Calculated properties

MnZn3 intermetallic (No. 65) (on the lattice of MnCu3) was studied in PW91, where its electronic DOS in a window of about ±0.2 eV centered on the Fermi energy equals 0.586 states/eV per atom, its mean Fermi velocity ⟨v_F⟩ equals 3.640 10⁵ m/s, its spin polarisation of the electronic states near the Fermi level equals -13.48 % and its highest spin moment of any atom equals 2.124 μ_B. Experimentally, unstrained MnZn3 (α) has an ordered moment of 2.5 μB (for Mn, neutron diffraction). Within PET-OMAD-S (machine-learned potential), PtS (P42/m) is found to have a cell volume per atom of 16.8 A^3/atom. Experiment gives PtS (P42/mmc) a volume of 18.36 Å³/atom (diffraction). W3Mo2 intermetallic (No. 69) (+2% biaxial strain in the (001) plane) was studied in revTPSS, where its electronic DOS in a window of about ±0.2 eV centered on the Fermi energy equals 0.507 states/eV per atom. yttrium scandium aluminum nitride (YScAlN3) (No. 156) (+0.5% biaxial strain in the (0001) plane) was studied in MACE-MPA-0 (machine-learned potential), where its cell volume per atom equals 11.6 A^3/atom. Li4TaBiV2O12 (R3) (+2.4% biaxial strain in the (0001) plane) was studied in DFT-PBEsol, where its calculated E_g (direct) equals 1.589 eV. titanium niobium nitride (Ti4NbN5) (No. 12) (+1.5% biaxial strain in the (100) plane) was studied in GFN1-xTB (tight binding), where its cell volume per atom equals 8.7 A^3/atom. MgSiO3 (R3c) was studied in rigid-ion Morse (force field), where its cell volume per atom equals 8.9 A^3/atom. Experiment gives MgSiO3 (Pbca) a volume of 10.42 Å³/atom (diffraction). Within MACE-MPA-0 (machine-learned potential), Pb3HfNb2O9 (Cmmm) (remark: without LO-TO splitting) is found to have an ω_max(Γ) of 634 cm^-1. cadmium magnesium telluride (CdMgTe2) (No. 156) (+0.8% biaxial strain in the (0001) plane) was studied in DFT-PBEsol, where its a-axis length equals 4.612 Å, its c-axis length equals 7.413 Å, its volumetric mass density equals 4.766 g cm⁻³, its ⟨d_NN⟩ equals 2.803 Å, its shortest Mg nearest-neighbour distance equals 2.797 Å and its maximum first-shell Mg–neighbour separation r_max equals 2.800 Å. Within RPBE, PtAg intermetallic (No. 6) is found to have an electronic DOS in a window of about ±0.2 eV centered on the Fermi energy of 0.626 states/eV per atom. Within DFT-PBEsol, Zn2SSe (P3m1) (remark: without LO-TO splitting) is found to have an ω_max(Γ) of 331 cm^-1. indium aluminum zinc oxide (InAlZnO4) (No. 160) was studied in DFT (LDA), where its heat of formation equals -2.41 eV/atom.